r²SCAN+rVV10 with independent particles and HSE06's gap run on ordered MgTe₀.₇₅S₀.₂₅ (No. 25) finished: polarization anisotropy of the absorption onset = 0.26 eV, high-frequency dielectric constant ε∞ in the independent-particle approximation = 4.94, photovoltaic efficiency limit for an absorber thickness of 500 nm = 4.1 %, absorption coefficient at 589 nm = 0.00 per μm
DFT-r2SCAN run on CuRuO4 (P2/c) finished: bulk modulus K = 178 GPa
DFT-r2SCAN run on Ti₃GeN (No. 63) finished: intrinsic (phonon-limited) resistivity along the easy transport direction at 300 K = 16.15 uOhm cm
DFT-r2SCAN run on beta-GaO(OH) (Pmn21) finished: lattice thermal conductivity along the most conductive direction at 300 K (BTE, r2SCAN) = 17.11 W m⁻¹ K⁻¹
r²SCAN, static, by perturbation theory run on AgZn₂InSe₄ (No. 121) finished: maximum co-polarised NLO coefficient d in the static limit = 42.25 pm/V, powder-averaged static SHG coefficient = 30.92 pm/V
DFT-r2SCAN run on Zr₄TcZn₃ (No. 229) finished: ρ = 7.51 g/cm3, energy relative to competing phases = 43 meV/atom, cohesive energy per atom = 4.52 eV atom⁻¹, density of states at the Fermi level = 0.65 per eV per atom
Meep, on r²SCAN with the gap of HSE06 run on ordered BeGe₀.₅Si₀.₅N₂ (No. 82) finished: wire-grid PER at 193 nm = 5.5 dB, wire-grid transmittance T at λ = 193 nm = 60 %
DFT-r2SCAN run on Ca₃Bi₂V₃O₁₄ (No. 2) finished: volume = 14 Å³/atom
DFT-r2SCAN run on Fe₆AlGe (No. 123) finished: ρ = 7.44 g/cm3, energy relative to competing phases = 5 meV/atom, cohesive energy per atom = 4.56 eV atom⁻¹, density of states at the Fermi level = 0.43 per eV per atom
AMSET without the carriers' screening of phonons (r²SCAN's bands fitted to HSE06's, with spin-orbit coupling) run on LiCuO (I4/mmm) finished: relative contribution of polar optical phonons to hole scattering in the pure crystal at 300 K = 99 %, AMSET p-type PF_best/PF_worst at 300 K and the optimal doping for the best axis = 1.3, maximum p-type power factor along the best axis at 300 K from AMSET = 3.8 μW/(cm K²), p-type conductivity at p = 10¹⁹ cm⁻³ and 300 K (AMSET) = 16 S/cm, μp from AMSET at 300 K and 10¹⁹ holes/cm³ = 10 cm2/V·s
AMSET without the carriers' screening of phonons (r²SCAN's bands fitted to HSE06's, with spin-orbit coupling) run on ordered CuIn₀.₅Al₀.₅S₂ (No. 82) finished: AMSET-calculated hole mobility μh at 900 K = 5 cm2/V·s, AMSET power factor S²σ at optimal hole doping at 900 K = 20.3 μW/(cm K²), AMSET thermopower at 900 K for 10¹⁹ cm⁻³ hole doping = 592 μV K⁻¹, figure of merit zT at 900 K and optimal hole doping, using an assumed value of κl = 1.15, hole drift mobility along the second-best axis at T = 900 K from AMSET = 4 cm2/V·s, polar optical phonon scattering rate of holes in the pure crystal at 900 K = 244.5 per ps
r²SCAN+D4 run on gallium(II) sulfide (GaS) (No. 160) finished: theoretical direct gap Eg^dir = 2.25 eV [lab value: GaS (P63/mmc): smallest direct gap = 2.92 eV (modulated reflectance at room temperature)]